Calculated properties

Task: estimate the PET-OMat-S (machine-learned potential) result for Ru₂Se₃Te (space group P2₁).
Answer: Voigt–Reuss–Hill shear modulus 80.55 GPa, E_Hill 200.6 GPa, maximum phonon frequency at Γ (simulation cell) 262.0 cm^-1, enthalpy of mixing ΔH_mix from the Pa-3 end members RuTe₂ and RuSe₂ 24.59 meV per atom, Poisson's ratio (Hill) 0.245 and speed of sound (longitudinal, polycrystalline) 5.395 km s⁻¹

Task: estimate the PET-OMat-S (machine-learned potential) result for Ga₄GeLi₄Si₃ (space group P-43m).
Answer: Voigt–Reuss–Hill shear modulus 44.70 GPa, E_Hill 108.7 GPa, maximum phonon frequency at Γ (simulation cell) 342.3 cm^-1, enthalpy of mixing ΔH_mix from the F-43m end members LiGaSi and LiGaGe 1.717 meV per atom, Poisson's ratio (Hill) 0.216 and speed of sound (longitudinal, polycrystalline) 5.747 km s⁻¹

Task: estimate the MACE-MPA-0 (machine-learned potential) result for GeIn₂O₇Si (space group Cm).
Answer: Voigt–Reuss–Hill shear modulus 51.87 GPa, E_Hill 137.2 GPa, maximum phonon frequency at Γ (simulation cell) 1009 cm^-1 and enthalpy of mixing ΔH_mix from the C2/m end members In₂Ge₂O₇ and In₂Si₂O₇ 4.514 meV per atom

Task: estimate the PET-OMAD-S (machine-learned potential) result for Ag₄Na₂S₃ (space group C2/m).
Answer: Voigt–Reuss–Hill shear modulus 12.70 GPa, E_Hill 34.45 GPa, maximum phonon frequency at Γ (simulation cell) 286.0 cm^-1, Poisson's ratio (Hill) 0.357, speed of sound (longitudinal, polycrystalline) 3.248 km s⁻¹ and vt (polycrystal) 1.534 km s⁻¹

Q: What does SevenNet-0+D3(BJ) (machine-learned potential) give for La₃O₁₄YZr₄ (space group R-3m)?
A: The Voigt–Reuss–Hill shear modulus is 77.46 GPa, the E_Hill is 200.4 GPa, the maximum phonon frequency at Γ (simulation cell) is 731.6 cm^-1, the Poisson's ratio (Hill) is 0.293, the speed of sound (longitudinal, polycrystalline) is 6.737 km s⁻¹ and the vt (polycrystal) is 3.643 km s⁻¹.

Q: What does rev-vdW-DF2 give for BiSbSeTe2 (space group P2/m)?
A: The Voigt–Reuss–Hill shear modulus is 19.31 GPa, the E_Hill is 48.18 GPa and the Poisson's ratio (Hill) is 0.248.

Q: What does PET-OMat-S (machine-learned potential) give for Ge₄SiSn₃ (space group P-43m)?
A: The Voigt–Reuss–Hill shear modulus is 30.34 GPa, the E_Hill is 75.82 GPa, the enthalpy of mixing ΔH_mix from the F-43m end members SiGe and SnGe is 31.17 meV per atom, the Poisson's ratio (Hill) is 0.249, the Vickers hardness (empirical model) is 4.582 GPa and the speed of sound (longitudinal, polycrystalline) is 4.248 km s⁻¹.

Task: estimate the r²SCAN+rVV10 result for AlB5N6 (space group P-62m).
Answer: Voigt–Reuss–Hill shear modulus 74.65 GPa and E_Hill 189.0 GPa

Task: estimate the PET-OMat-S (machine-learned potential) result for Ge₂NiPd (space group Pmn2₁).
Answer: Voigt–Reuss–Hill shear modulus 43.23 GPa and E_Hill 116.0 GPa

Task: estimate the PET-OMat-S (machine-learned potential) result for Ga4AlSb5 (space group Imm2).
Answer: Voigt–Reuss–Hill shear modulus 29.66 GPa, E_Hill 73.38 GPa, Poisson's ratio (Hill) 0.237, Vickers hardness (empirical model) 4.479 GPa, speed of sound (longitudinal, polycrystalline) 4.127 km s⁻¹ and vt (polycrystal) 2.423 km s⁻¹

Task: estimate the SevenNet-0 (machine-learned potential) result for SrYTiB2O7 (space group R3).
Answer: Voigt–Reuss–Hill shear modulus 6.80 GPa, E_Hill 19.70 GPa, maximum phonon frequency at Γ (simulation cell) 1164 cm^-1 and Poisson's ratio (Hill) 0.448

Task: estimate the SevenNet-l3i5 (machine-learned potential) result for TiMoN2 (space group P-6m2).
Answer: Voigt–Reuss–Hill shear modulus 100.5 GPa, E_Hill 268.5 GPa, c11 444.0 GPa, c12 237.4 GPa, c13 108.9 GPa and c33 655.4 GPa

Q: What does PET-OMAD-S+D3(BJ) (machine-learned potential) give for AlIn₂N₄Sc (space group Cm)?
A: The Voigt–Reuss–Hill shear modulus is 54.82 GPa, the E_Hill is 147.0 GPa, the Poisson's ratio (Hill) is 0.341, the speed of sound (longitudinal, polycrystalline) is 6.433 km s⁻¹, the vt (polycrystal) is 3.160 km s⁻¹ and the θD from elastic constants is 443.5 K.

Task: estimate the PET-MAD-S 1.6 (machine-learned potential) result for SnSi3GeC3 (space group Cm).
Answer: Voigt–Reuss–Hill shear modulus 95.97 GPa, E_Hill 234.5 GPa, maximum phonon frequency at Γ (simulation cell) 776.4 cm^-1, Poisson's ratio (Hill) 0.222, Vickers hardness (empirical model) 14.49 GPa and speed of sound (longitudinal, polycrystalline) 7.647 km s⁻¹

Task: estimate the GGA-PBEsol result for GeSi₉ (space group I-4m2).
Answer: Voigt–Reuss–Hill shear modulus 60.81 GPa, E_Hill 149.3 GPa, c11 181.2 GPa and c12 33.28 GPa

As measured, SeZn (F-43m) has a shear modulus of 28.9 GPa (polycrystal, ultrasonic pulse-echo overlap) and a Young's modulus of 69 GPa.
Task: estimate the MACE-MPA-0+D3(BJ) (machine-learned potential) result for SeZn (space group P4/nmm).
Answer: Voigt–Reuss–Hill shear modulus 15.50 GPa, E_Hill 39.07 GPa, c11 63.63 GPa, c12 15.80 GPa, c13 18.79 GPa and c33 27.98 GPa

Q: What does PET-OMat-S (machine-learned potential) give for Cu₃Ni₃Sn₂ (space group P-6m2)?
A: The Voigt–Reuss–Hill shear modulus is 44.33 GPa, the E_Hill is 120.0 GPa, the c11 is 187.8 GPa, the c12 is 115.7 GPa, the c13 is 98.88 GPa and the c33 is 229.8 GPa.

Task: estimate the PET-OMat-S+D3(BJ) (machine-learned potential) result for ScInAl4N6 (space group Cm).
Answer: Voigt–Reuss–Hill shear modulus 91.72 GPa and E_Hill 234.5 GPa

Q: What does PET-OMat-S+D3(BJ) (machine-learned potential) give for Cs₂O₆Rb₂SeW (space group P3)?
A: The Voigt–Reuss–Hill shear modulus is 6.68 GPa, the E_Hill is 18.06 GPa, the c11 is 35.74 GPa, the c12 is 16.93 GPa, the c13 is 13.25 GPa and the c33 is 27.10 GPa.

Task: estimate the SevenNet-l3i5 (machine-learned potential) result for LaLu3O4Cl4 (space group I4mm) (remark: doubtful: it relaxed to a cell whose proportions differ from the given one's by over 8%).
Answer: Voigt–Reuss–Hill shear modulus 17.83 GPa, E_Hill 47.88 GPa, maximum phonon frequency at Γ (simulation cell) 595.7 cm^-1, enthalpy of mixing ΔH_mix from the P4/nmm end members LaOCl and LuOCl 25.90 meV per atom and Poisson's ratio (Hill) 0.343

Q: What does EAM (force field) give for Co₂FeNi₂Pd₃ (space group Pm)?
A: The Voigt–Reuss–Hill shear modulus is 52.20 GPa, the E_Hill is 141.7 GPa, the maximum phonon frequency at Γ (simulation cell) is 269.1 cm^-1 and the enthalpy of mixing ΔH_mix from the Pm end members FeCo₂Ni₅ and FeCo₂Pd₅ is 26.42 meV per atom.

Task: estimate the SevenNet-0 (machine-learned potential) result for TaNbAl6 (space group C2/m).
Answer: Voigt–Reuss–Hill shear modulus 26.92 GPa, E_Hill 75.45 GPa and Poisson's ratio (Hill) 0.402

Q: What does PET-OMat-S (machine-learned potential) give for EuMnO2 (space group R-3m) (remark: not the ground state)?
A: The Voigt–Reuss–Hill shear modulus is 42.24 GPa, the E_Hill is 112.3 GPa, the c11 is 166.6 GPa, the c12 is 88.64 GPa, the c13 is 73.74 GPa and the c33 is 184.9 GPa.

Q: What does GGA-PBE give for Sn3Si (space group P-4m2)?
A: The Voigt–Reuss–Hill shear modulus is 26.08 GPa, the E_Hill is 65.25 GPa, the mixing energy relative to Si and Sn in the Fd-3m structure is 111.4 meV per atom, the Poisson's ratio (Hill) is 0.251, the speed of sound (longitudinal, polycrystalline) is 3.975 km s⁻¹ and the vt (polycrystal) is 2.292 km s⁻¹.